Formula & Space group & System & Method & Mean atomic volume [Å^3/atom] & lab value \\
\hline
AlB$_{2}$P$_{3}$ & Imm2 & - & GGA-PBEsol & 14.1 & - \\
C15 ZrMo$_{2}$ & - & under 10 GPa pressure & EAM (force field) & 17.3 & ZrMo2 (Fd-3m) at ambient pressure: volume 18.15 Å³/atom (diffraction) \\
GaAs (gallium(III) arsenide) & - & - & GGA-PBE & 24.0 & volume 22.59 Å³/atom (diffraction) \\
In$_{2}$GaN$_{3}$ & P$\bar{3}$m1 & - & GGA-PBEsol & 11.5 & - \\
GaAlN2 & P4/mmm & - & PET-OMat-S (machine-learned potential) & 9.1 & - \\
hcp lutetium & - & +2% strain applied along the [0001] axis & PET-OMAD-S (machine-learned potential) & 27.4 & unstrained Lu (P63/mmc): volume 29.69 Å³/atom (diffraction) \\
β-cristobalite SiO2 & I-42d & -3% biaxial strain in the (110) plane & r²SCAN & 14.2 & unstrained SiO2 (P3221): volume 12.56 Å³/atom (298 K, diffraction) \\
B3 aluminium phosphide & - & - & LDA & 20.0 & - \\
SrGaSnH & P3m1 & - & GGA-PBE & 22.6 & volume 22.59 Å³/atom (diffraction) \\
rock-salt hafnium mononitride & Fm$\bar{3}$m & under 6 GPa pressure & LDA & 10.9 & HfN (Fm-3m) at ambient pressure: volume 11.53 Å³/atom (diffraction) \\
ScAg2Al & Fm-3m & - & PET-OMAD-S (machine-learned potential) & 17.2 & volume 17.68 Å³/atom (diffraction) \\
BN (boron nitride) & F$\bar{4}$3m & +2% isotropic strain within the (110) plane & PET-OMat-S (machine-learned potential) & 6.2 & unstrained BN (F-43m): volume 5.91 Å³/atom (diffraction) \\
gray antimony (Sb) & - & -2% isotropic strain within the (10$\bar{1}$0) plane & GGA-PBE & 31.7 & unstrained Sb (R-3m): volume 30.20 Å³/atom (diffraction) \\
Ag (elemental silver) & - & - & SCAN & 16.9 & volume 17.06 Å³/atom (diffraction) \\
zircon-type lutetium orthovanadate & I4$_{1}$/amd & under 6 GPa pressure & PET-OMAD-S (machine-learned potential) & 12.2 & LuVO4 (I41/amd) at ambient pressure: volume 12.80 Å³/atom (298 K, diffraction) \\
cubic perovskite CsCaF3 & Pm-3m & - & PET-OMat-S (machine-learned potential) & 19.2 & - \\
AlB2-type TiB2 & P6/mmm & at 4.5 GPa & GGA-PBEsol & 8.2 & TiB2 (P6/mmm) at ambient pressure: volume 8.59 Å³/atom (diffraction) \\
hexagonal close-packed lanthanum & - & - & AM05 & 35.1 & La (Fm-3m): volume 37.03 Å³/atom (diffraction) \\
bcc tantalum metal & - & - & r²SCAN & 18.0 & volume 18.01 Å³/atom (diffraction) \\
rock-salt ScN & Fm-3m & - & AM05 & 11.2 & volume 11.39 Å³/atom (diffraction) \\
ZnTe (zinc telluride) & - & - & LDA & 27.1 & volume 28.22 Å³/atom (diffraction) \\
BaAlSiH & Cm & - & LDA & 19.8 & - \\
Li & Im-3m & - & r²SCAN & 21.0 & volume 21.61 Å³/atom (293 K, diffraction) \\
cubic boron arsenide & F$\bar{4}$3m & +3.6% strain applied along the [111] axis & PBE+D3 & 14.2 & unstrained BAs (F-43m): volume 13.63 Å³/atom (diffraction) \\
Hf$_{2}$ZrC$_{2}$N & P3m1 & - & r²SCAN & 12.4 & - \\
TaTiNbN3 & I4mm & - & r²SCAN & 10.3 & - \\
Ti & Fm-3m & at 8 GPa & r²SCAN & 16.3 & Ti (P63/mmc) at ambient pressure: volume 17.66 Å³/atom (diffraction) \\
InP (indium(III) phosphide) & - & under 4 GPa pressure & PET-OMAD-S (machine-learned potential) & 24.1 & InP (F-43m) at ambient pressure: volume 25.03 Å³/atom (diffraction) \\
Zn2SSe & P3m1 & -1% biaxial strain in the (0001) plane & MACE-MPA-0 (machine-learned potential) & 21.7 & - \\
Cu$_{2}$Sb (dicopper antimonide) & P4/nmm & - & GGA-PBE & 16.6 & volume 16.28 Å³/atom (diffraction) \\
alpha-alane & - & +0.75% isotropic strain within the (0001) plane & GGA-PBE & 8.7 & unstrained AlH3 (Pnnm): volume 9.52 Å³/atom (293 K, diffraction) \\
rock-salt CdTe & Fm-3m & - & PET-OMat-S (machine-learned potential) & 28.9 & CdTe (F-43m): volume 34.01 Å³/atom (diffraction) \\